r²SCAN predicts that LiBaBi [P4/nmm] has an average volume per atom of 32.7 Å^3/atom.
GGA-PBEsol predicts that NaBeSb [P6_3/mmc] has an average volume per atom of 22.6 Å^3/atom. Experimentally, NaBeSb (P63/mmc) has a volume of 23.10 Å³/atom (diffraction).
BEEF-vdW gives Mo2Ni4Al3Ga3 [I4/mmm] an average volume per atom of 13.3 Å^3/atom.
GGA-PBEsol predicts that SnGe8Pb3 [Pmm2] (external pressure of 0.5 GPa) has an average volume per atom of 27.7 Å^3/atom.
AM05 predicts that Sr2LuSbO6 [C2/m] has an average volume per atom of 13.9 Å^3/atom.
vdW-DF-C09 predicts that silicon disulfide [Pnnm] has an average volume per atom of 17.0 Å^3/atom. Experimentally, SiS2 (I-42d) has a volume of 21.34 Å³/atom (diffraction).
PET-OMAD-S (machine-learned potential) predicts that Cu2Ga3 [P-3m1] (+2.25% strain applied along the [0001] axis) has an average volume per atom of 15.0 Å^3/atom.
r2SCAN+D3(BJ) predicts that CaHOAt [C2/m] has an average volume per atom of 21.8 Å^3/atom.